Calculated properties

Within r2SCAN+rVV10, Na2MnN2 [I-4] is found to have a theoretical band gap of 0.00 eV.

cubic perovskite SrSiO3 was studied in DFT (r2SCAN), where its atomic volume equals 9.8 Å³ per atom. When SrSiO3 (C2/c) is measured, the volume is 14.92 Å³/atom (293 K, diffraction).

tetragonal LaCuSb2 [P4/nmm, no. 129] was studied in DFT (r2SCAN), where its atomic volume equals 25.1 Å³ per atom.

tetragonal MnAlGe [P4/nmm, no. 129] was studied in DFT-PBE, where its formation energy equals -0.14 eV per atom.

Within PBE+U, LiMgVF7 [C2221] is found to have a formation energy of -3.32 eV per atom.

hexagonal Cs6AuO2Br [P-6m2, no. 187] was studied in DFT (r2SCAN), where its atomic volume equals 37.8 Å³ per atom.

monoclinic LaLuF6 [C2/m, no. 12] was studied in DFT (r2SCAN), where its ρ_calc equals 7.03 g cm⁻³, its E_hull (compound itself excluded from the hull) equals 65 meV per atom and its crystal binding energy relative to isolated atoms equals 6.08 eV per atom.

Within r2SCAN+U+rVV10, monoclinic InTiCl3 [C2/c, no. 15] is found to have a largest atomic magnetic moment of 1.48 Bohr magnetons and a magnetization of 0.00 T.

triclinic AuI2Br [P-1, no. 2] was studied in r2SCAN+D4, where its E_latt equals 144.5 kJ/mol.

V2NiBeSi2 [P-4m2] was studied in r2SCAN+rVV10, where its magnetic moment per atom equals 0.00 μB per atom.

WO3 [P4/nmm] was studied in r2SCAN+rVV10, where its atomic volume equals 13.8 Å³ per atom. When it is measured, the volume is 13.83 Å³/atom (diffraction).

Within r2SCAN+D4, triclinic Sb2N2Se3F12 [P1, no. 1] is found to have a magnetic moment per atom of 0.00 μB per atom.